First-principles data

crystal & system & functional & density of states within about 0.2 eV of the Fermi level [states/eV per atom] & spin polarisation near the Fermi level [%] & largest spin moment on one atom [μB] & energy relative to the unstrained cell [meV/atom] & uniaxial stress, positive in tension [GPa] & experiment \\
\hline
CaCu5-type YCo5 & ε_[0001] = -0.75%, uniaxial & DFT (PBEsol) & 1.591 & -75.44 & 1.452 & 0.600 & -1.755 & unstrained YCo5 (P6/mmm): ordered moment 1.72 μB (for Co, polarized neutron diffraction) \\